DFT results

1. Ge3Si3N8 in Imm2: GLLB-SC calculated minimum vertical band gap 3.805 eV
2. antifluorite Mg2Ge in Fm-3m, at 1 GPa: LDA (remark: doubtful: the gap is so narrow that the bands may be inverted) m_e* 0.22 mₑ; vs measured: Mg2Ge (CaF2 type, Fm-3m) at ambient pressure: electron mass 0.18 m_e (lowest conduction subband at X)
3. L10 PdMn in P4/mmm: LDA (remark: not the ground state) electronic DOS in a window of about ±0.2 eV centered on the Fermi energy 0.503 states/eV per atom, mean Fermi velocity ⟨v_F⟩ 4.984 10⁵ m/s, spin polarisation in the vicinity of the Fermi level -46.07 %, largest on-site spin moment 3.760 Bohr magnetons; vs measured: PdMn (CuAuI type, P4/mmm): ordered moment 4.4 μB (for Mn, 298 K, neutron diffraction)
4. Ba2TiSnO6 in Pmm2: rigid-ion Morse (force field) (remark: doubtful) average volume per atom 13.4 Å3/atom
5. BiSb3Se6 in Cm: MACE-MPA-0+D3(BJ) (machine-learned potential) G_VRH 16.29 GPa, Hill Young's modulus E_H 42.47 GPa
6. beta-MoGe2 in I4/mmm: PBE+SOC electronic DOS in a window of about ±0.2 eV centered on the Fermi energy 0.226 states/eV per atom, mean Fermi velocity ⟨v_F⟩ 3.932 10⁵ m/s
7. alpha-Sn in Fd-3m, under biaxial strain of +1.5% in the (001) plane, other dimensions fixed: LDA (remark: without LO-TO splitting) highest Γ-point phonon frequency 185 cm⁻¹; vs measured: Sn (alpha (diamond cubic), Fd-3m): highest zone-centre phonon 196.7 cm⁻¹ (film, 300 K, Raman mapping)
8. MoCrN2 in P-3m1, P-3m1 atomic arrangement with 25% mixed pairs: PBE (remark: doubtful: it includes the strain energy of another functional's geometry) ΔE relative to the Cm configuration -8.261 meV atom⁻¹
9. CrPbGeO5 in C2/c: PBE+U E_f -1.95 eV atom⁻¹
10. Al3Cu2AgO6 in C2/m, (001) in-plane biaxial strain of -0.5%: PBEsol unit-cell parameter a 14.15 angstrom, b-axis lattice constant 2.847 angstrom, c-axis lattice parameter 6.699 angstrom, density 5.583 g/cm3, average nearest-neighbor distance 1.887 angstrom, minimum distance from Al to its nearest neighbors 1.866 angstrom
11. Ta2RbO5 in Cmmm: SevenNet-0 (machine-learned potential) G_VRH 84.97 GPa, Hill Young's modulus E_H 217.4 GPa, highest zone-center phonon frequency of the computed cell 483.0 cm⁻¹, Poisson's ratio (Hill) 0.279, longitudinal wave velocity of the polycrystalline aggregate 5.770 km s⁻¹, polycrystalline transverse sound velocity 3.194 km s⁻¹
12. InSc3N4 in C2/m: PBE minimum distance from Sc to its nearest neighbors 2.221 angstrom, distance from Sc to its farthest first-shell neighbor 2.296 angstrom
13. Pb2HfTiO6 in P4/mmm, at 3 GPa: PET-OMAD-S (machine-learned potential) average volume per atom 12.8 Å3/atom
14. TiGe in P6_3mc, fixed SnGe cell: PBE average nearest-neighbor distance 2.672 angstrom, mean distance d_avg of the 4 nearest atoms from the Ti site 2.690 angstrom
15. AlInN2 in Pna2_1: PBEsol E_f -0.72 eV atom⁻¹
16. 3C-SiC in F-43m, -2% biaxial strain in the (111) plane: PBE unit-cell parameter a 4.326 angstrom, density 3.291 g/cm3, average nearest-neighbor distance 1.867 angstrom, minimum distance from C to its nearest neighbors 1.867 angstrom, distance from C to its farthest first-shell neighbor 1.891 angstrom, ε_⊥ (normal to the (111) plane) 0.414 %; vs measured: unstrained SiC (β, F-43m): a = 4.358 Å; unstrained SiC (β, cubic, F-43m): density 3.21 g/cm³ (theoretical)
17. Ti2SrBaO6 in P4/mmm: PBE average volume per atom 12.8 Å3/atom
18. MgCaB8 in Pmn2_1, (001) in-plane biaxial strain of -1%: PBE unit-cell parameter a 4.348 angstrom, b-axis lattice constant 5.360 angstrom, c-axis lattice parameter 7.963 angstrom, density 2.699 g/cm3, average nearest-neighbor distance 1.867 angstrom, minimum distance from B to its nearest neighbors 1.670 angstrom
19. Ni4Co3Fe3 in P4mm, under uniaxial strain of +2% in the [001] direction, other dimensions fixed: PBE total magnetic moment per atom 1.55 μB/atom; vs measured: unstrained Ni4Co3Fe3 (alloy, Fm-3m): saturation moment per atom 1.459 μB (saturation magnetisation from 60-300 K extrapolated to 0 K)
20. hexagonal La2O3 in P-3m1, +2% uniaxial strain along [0001]: GW (G0W0 from PBE) calculated energy gap 5.53 eV; vs measured: unstrained La2O3 (P-3m1): band gap 6.0 eV (approximate)
21. HfSiC2 in P3m1: LDA calculated minimum vertical band gap 0.892 eV
22. InSe, atomically thin sheet: LDA softest optical mode frequency at q = 0 (negative if unstable) 38.14 cm⁻¹
23. Mg2SSe in P4/mmm, -0.75% strain applied along the [110] axis: LDA hole eff. mass (directional harmonic avg.) 0.400 mₑ
24. Ta2O5 in Pbam: revPBE (remark: doubtful: it includes the strain energy of another functional's geometry) ΔE (vs. C2/m phase) -18.15 meV atom⁻¹
25. Al4PSb3 in P-4m2, shear strain of +4.5% between the [001] and [110] directions: PBEsol (remark: without LO-TO splitting) highest Γ-point phonon frequency 377 cm⁻¹
26. BiSbTe3, atomically thin sheet: PBE hole eff. mass (directional harmonic avg.) 0.707 mₑ
27. CdSbInS4 in I-4: PET-OMAD-S (machine-learned potential) softest optical mode frequency at q = 0 (negative if unstable) 30.31 cm⁻¹
28. CdB2HfO6 in R-3, under biaxial strain of +2.4% in the (0001) plane, other dimensions fixed: PBEsol calculated energy gap 3.48 eV
29. HfSi4C5 in R3m: PBE hole eff. mass (directional harmonic avg.) 0.762 mₑ
30. wurtzite GaAs, (0001) in-plane biaxial strain of -2.4%: PET-OMat-S+D3(BJ) (machine-learned potential) strain-induced change in total energy 13.67 meV atom⁻¹, avg. in-plane stress (+ = tension) -4.097 GPa
31. zinc-blende InP: r2SCAN average volume per atom 25.7 Å3/atom; vs measured: volume 25.27 Å³/atom (diffraction)
32. rock-salt NaBr in Fm-3m: GW (G0W0 from PBE) calculated minimum vertical band gap 6.550 eV; vs measured: band gap 7.5 eV (NaCl structure, approximate value)